First-principles data

Task: estimate the PBEsol result for the point defect Ti_Bi (site 1 of 3) in a sheet of Bi3SbSe3Te3 (1 in 6).
Answer: a-axis length 4.187 Å, b-axis length 7.233 Å, thickness t measured between outermost atomic centres 7.341 Å, average of the 6 shortest interatomic distances from the doping site 2.728 Å and relative change in area per atom -0.610 %

Q: What does PET-OMat-S (machine-learned potential) give for WSiC2 [P-4m2, #115]?
A: The volume per atom is 12 Å^3/atom.

Task: estimate the PET-OMat-S (machine-learned potential) result for a vanadium-on-Ta substitution in tantalum tungsten silicide TaW2Si6 [C2/m, #12] (1 in 5).
Answer: ΔE_sub 0.0 eV

Task: estimate the PBE result for the strontium palladium zinc silicide SrPdZnSi2 [I-4m2, #119].
Answer: density of states within about 0.4 eV of the Fermi energy 0.329 states/eV per atom

Task: estimate the HSE06@PBE result for the gallium aluminum phosphide Ga2AlP3 [P3m1, #156].
Answer: calculated band-gap energy 2.3 eV

Experimentally, Ru (P63/mmc) has a volume of 13.57 Å³/atom (diffraction).
Q: What does PBE give for Ru [Fm-3m]?
A: The volume per atom is 14 Å^3/atom.

Task: estimate the PBE result for the (110) surface plane of fcc indium (10.1 Å film).
Answer: avg. NN distance rNN 3.231 Å, slab thickness d between the centres of the outermost atoms 7.963 Å and shortest interatomic contact 3.230 Å

Task: estimate the HSE06@PBE result for MgHg2Te3 [I-4m2].
Answer: calculated band-gap energy 0.8 eV

Task: estimate the r2SCAN+D4 result for In2GaAlO6 [P-6m2].
Answer: calculated maximum bandgap in the neighbourhood of the Fermi energy 2.469 eV and calculated E_LUMO − E_HOMO 2.469 eV

Q: What does PBEsol give for Li3TlTe2Se [P4/mmm, #123] (remark: doubtful: the cell and its end members may not have kept one structure)?
A: The formation energy referenced to the Pm-3m phases of Li3TlTe3 and Li3TlSe3 is 19.21 meV/atom.

Q: What does LDA give for a sheet of GaTe [R3m] (1 layer)?
A: The hole eff. mass (directional harmonic avg.) is 2.271 m₀.

Task: estimate the PBE+D3(BJ) result for a sheet of Janus SnSSe (2 layers).
Answer: cleavage energy Ecl 0.4 J/m2

Q: What does HSEsol give for the (11-20) surface of InVC2 [R3m] (6.8 Å film)?
A: The electron affinity is 3.5 eV.

Q: What does PBE give for the point defect V_Ga^0 in ordered Sc0.8Ga0.2N [R-3m, #166] (40-atom cell) (remark: doubtful: the moment doesn't fit the electron count, so bands are partly filled on this k-mesh)?
A: The total spin magnetic moment of the cell is 1.27 μ_B and the maximum spin magnetic moment on a single atom is 0.162 μ_B.

Q: What does PBEsol give for the lutetium yttrium oxide Lu3YO6 [Pm, #6] (remark: doubtful)?
A: The formation energy is -3.6 eV/atom.

Q: What does LAK give for the scandium gallium aluminum arsenide ScGaAl2As4 [I4/mmm, #139] (remark: doubtful)?
A: The density of states within about 0.4 eV of the Fermi energy is 0.324 states/eV per atom.